Simulation summary

| Formula | Space group | System | Method | Cell volume per atom [Å3/atom] | measured |
|---|---|---|---|---|---|
| ordered Ba0.5Sr0.5HfO3 | Fm-3m, No. 225 | biaxially strained by -1% in the (111) plane | DFT (PBE) | 14.5 | - |
| fcc platinum | - | - | DFT (PBE) | 15.6 | volume 15.08 Å³/atom (diffraction) |